First-principles data

CuCsC2 [No. 123] by rev-vdW-DF2 (remark: without LO-TO splitting) => highest zone-center phonon 1936 cm⁻¹; vs experimental value: CuCsC2 (P42/mmc): highest zone-centre phonon 1945 cm⁻¹ (powder, Raman)
In3GaP2As2 [Amm2] by TPSS => computed band gap 0.16 eV
ZnCuGe [No. 216] by rev-vdW-DF2 (remark: without LO-TO splitting) => highest zone-center phonon 189 cm⁻¹
Ni5Si [No. 65] by MACE-MPA-0 (machine-learned potential) => lowest optical phonon at the zone centre (negative if imaginary) 159.1 cm⁻¹
PbMg3SeTe3 [P3m1], on the lattice of HgMg3SeTe3 by DFT-PBEsol (remark: without LO-TO splitting) => highest zone-center phonon 309 cm⁻¹
V2NbC [No. 63] by r2SCAN+SOC => volume 11.8 Å³ per atom
K2PbSTe [P21/m] by r2SCAN+rVV10 => computed band gap 1.38 eV
SnCu2MgTe3Se [No. 8] by r2SCAN0 => volume 28.2 Å³ per atom